Calculated properties

[r²SCAN] Mn6Co5Ni (Immm): volume = 11.6 A^3/atom
[r²SCAN+U] FePtPaO6 (P-31c): volume = 12.0 A^3/atom
[r²SCAN] PtIrO4 (P2/m): volume = 10.7 A^3/atom
[r²SCAN] Ba2NpO5 (C2/c): volume = 18.0 A^3/atom
[r²SCAN+rVV10] C13H15BrNO5Re (P-1): volume = 10.5 A^3/atom
[r²SCAN] Cu2Au4Al (I4/mmm): volume = 16.4 A^3/atom
[r²SCAN] NiPtCuGa (F-43m): volume = 12.8 A^3/atom
[r²SCAN] Sc4PtAg3 (P4/mmm): volume = 19.3 A^3/atom
[r²SCAN] hcp elemental tin: volume = 27.0 A^3/atom; vs measured: Sn (I41/amd): volume = 27.05 Å³/atom (diffraction)
[r²SCAN] PbUHfO6 (P-31c): volume = 15.8 A^3/atom
[r²SCAN+rVV10] Cs6AgCl5 (C2/m): volume = 42.9 A^3/atom
[r²SCAN+rVV10] C4H11N2O6P (P2_1): volume = 9.1 A^3/atom; vs measured: volume = 9.59 Å³/atom (295 K, diffraction)